DFT results

| compound | symmetry | case | expt. | functional | remark | result |
|---|---|---|---|---|---|---|
| EuB6 | Pm-3m | - | volume 10.51 Å³/atom (diffraction) | PET-OMat-S (machine-learned potential) | - | cell volume per atom 10.3 Å³ per atom |
| InBNSb | No. 156 | - | - | DFT (LDA) | doubtful: it includes the strain energy of another functional's geometry | ΔEf 0.17 eV per atom |
| CaPbSn2Te4 | No. 74 | Imma ordered phase, 62% dissimilar pairs | - | DFT-HSE06 | - | cell volume per atom 33.1 Å³ per atom |
| Hf2FeCu | No. 123 | - | - | HISS | - | cell volume per atom 16.2 Å³ per atom |
| Cs2MgI4 | No. 11 | - | - | RS-DDH | - | calculated VBM–CBM gap 5.75 eV |
| ZnCd3Te4 | No. 221 | - | - | rMS-RPBEl | - | density of states within about 0.2 eV of the Fermi energy 0.557 states/eV per atom |
| boron monophosphide | No. 194 | - | BP (zincblende, F-43m): electron mass 0.67 m_e (300 K) | GFN1-xTB (tight binding) | doubtful | CBM effective mass 0.26 m_0 |
| Ir4CuNi3 | No. 2 | - | - | MACE-MPA-0 (machine-learned potential) | - | bulk modulus B 270 GPa |
| GaAlBAs3 | No. 8 | - | - | DFT-r2SCAN | - | bulk modulus B 89 GPa |
| Sc2AlCo3 | No. 166 | - | - | DFT-HSE06 | doubtful: it relaxed to a cell whose proportions differ from the given one's by over 8% | cell volume per atom 13.9 Å³ per atom |
| Li7In | P-1 | - | - | DFT (LDA) | - | θD from the mean sound velocity 312.7 K |
| wolframite-type scandium orthotantalate | - | - | - | DFT-HSE06 | - | calculated VBM–CBM gap 5.78 eV |
| CdCu4O5 | No. 139 | - | - | DFT-r2SCAN | - | density of states within about 0.2 eV of the Fermi energy 0.582 states/eV per atom |
| Mg2AgAlTe4 | No. 121 | - | - | DFT-PBEsol | - | bulk modulus B 42 GPa |
| Sc2Zn3Si | Fmmm | - | - | SCAN+rVV10 | - | density of states within about 0.4 eV of the Fermi energy 0.508 states/eV per atom |
| Cs2NaYbI6 | No. 225 | - | - | DFT-PBEsol | - | average high-frequency dielectric constant 3.716; directionally averaged long-wavelength refractive index 1.928; birefringence Δn (ne − no) 0.000 |
| orthorhombic caesium lead bromide | No. 62 | -2.4% uniaxial strain parallel to [010] | unstrained CsPbBr3 (Pnma): volume 39.83 Å³/atom (diffraction) | DFT-r2SCAN | - | cell volume per atom 38.2 Å³ per atom |
| dimanganese trisulfide | No. 167 | - | - | DFT-PBEsol | - | cell volume per atom 14.4 Å³ per atom |
| CuAg6 | No. 166 | at 10 GPa | - | DFT-r2SCAN | - | cell volume per atom 15.4 Å³ per atom |
| InAl2N2As | No. 156 | - | - | DFT-r2SCAN | - | ΔEf -0.87 eV per atom |
| NaCdF3 | No. 221 | - | - | PBEsol+D3(BJ) | doubtful | hole effective mass mh* harmonically averaged over directions 0.933 m_0 |
| La4AlGa3O12 | No. 2 | - | - | DFT-HSE06 | - | cell volume per atom 11.5 Å³ per atom |
| FePt6Ni | No. 123 | - | - | MACE-MPA-0 (machine-learned potential) | - | θD from the mean sound velocity 299.3 K |
| YInOSe2 | No. 129 | - | - | DFT-PBEsol | - | cell volume per atom 20.7 Å³ per atom |